Compound, Space group, Case, Theory, Remark, Computed E_g [eV], experiment
SrGeF, -, "(11-20) film, about 8 Å thick (on the ordered crystal's own axes), with Si for the outermost Ge", hybrid DFT (HSE06), doubtful, 0.71, -
orthorhombic MgPdGa, "Pnma, No. 62", -, HSEsol, -, 0.00, -
orthorhombic GeAs2, "Pbam, No. 55", -, rVV10, -, 0.37, band gap 1.06 eV
WMo2Co2, I4mm, -, HSE12, -, 0.00, -
cubic YRhTe, "F-43m, No. 216", -, hybrid DFT (HSE06), -, 0.95, -
orthorhombic Mg3LaY2Ag3, "Amm2, No. 38", -, hybrid DFT (HSE06), -, 0.00, -
tetragonal IrPd2Zn5(100) slab, "I4/mmm, No. 139", 9.7 Å film, r²SCAN+D3(BJ), -, 0.00, -
BaAgCrTe3, P21/m, -, hybrid DFT (HSE06), -, 0.50, -
tetragonal SrRhCoSn2, "P4/nmm, No. 129", -, HISS, -, 0.00, -
trigonal TlCdSbBr6(11-20) slab, "P312, No. 149", 3.6 Å film, HISS, -, 3.02, -
Ag2TeS, Cmc21, "(100) surface, 4.4 Å film", hybrid DFT (HSE06), -, 2.03, -
wolframite-type GaTaO4, -, -, HISS+SOC, -, 6.06, "band gap 4.61 eV (powder, diffuse reflectance)"
orthorhombic Sc2InN3(001) slab, "Pmmn, No. 59", 9.6 Å film, DFT (r2SCAN), doubtful: the gap is so narrow that the bands may be crossed or inverted, 0.04, -
CdAl4As2P2S, Pm, -, hybrid DFT (HSE06), -, 2.16, -
ScTiCo2, P4/mmm, "(110) surface, 6.3 Å film", rMS-RPBEl, doubtful, 0.00, -
Zr2AuAg, P4/mmm, "(110) surface, 4.3 Å film", HSEsol+SOC, -, 0.00, -
monoclinic CaMgAuIn(110) slab, "C2/m, No. 12", 12.4 Å film, DFT (r2SCAN), -, 0.00, -
Ta7Ir6, R-3m, "(10-11) surface, 13.4 Å film", DFT (r2SCAN), -, 0.00, -
CdZn4Se4Te, Imm2, "(010) surface, 8.2 Å film", DFT (PBEsol), -, 1.11, -
trigonal La3O8, "P-31m, No. 162", -, OFR2, -, 0.00, -
triclinic K2H2SSe, "P-1, No. 2", -, PBE0, -, 4.77, -
monoclinic ordered GaAs0.5Sb0.5(100) slab, "P2_1, No. 4", 3.8 Å film, hybrid DFT (HSE06), -, 1.02, "bulk GaAs0.5Sb0.5 (alloy, F-43m): band gap 0.81 eV"
Co2NiAl3, P3m1, "(11-20) surface, 8.1 Å film", hybrid DFT (HSE06), -, 0.00, -
tetragonal Zr4PtCu, "I422, No. 97", -, rev-vdW-DF2, -, 0.00, -
V8Mo4Cr, C2/m, "(100) surface, 8.5 Å film", r²SCAN+rVV10, -, 0.00, -
monoclinic YAu3Ga2(001) slab, "C2/m, No. 12", 12.7 Å film, hybrid DFT (HSE06), -, 0.00, -
monoclinic ordered WS1.5Te0.5, "P2/m, No. 10", -, HSE06+D3(BJ), -, 1.14, -
K2PdS2, -, "(100)-oriented film, about 9 Å thick", HSE12s, -, 0.00, -
BaYCuSe3, P21/m, -, MS-PBEl, -, 0.89, -
Ta4Mo5, I4/mmm, -, hybrid DFT (HSE06), -, 0.00, -
rhombohedral Au(0001) slab, "R-3m, No. 166", 14.3 Å film, r²SCAN+SOC, -, 0.00, "bulk Au (Fm-3m): band gap 0 eV (a metal, no gap)"
CuGa2Te4, -, "(101)-oriented film, about 10 Å thick (on the ordered crystal's own axes), with Se for the outermost Te", hybrid DFT (HSE06), -, 0.00, -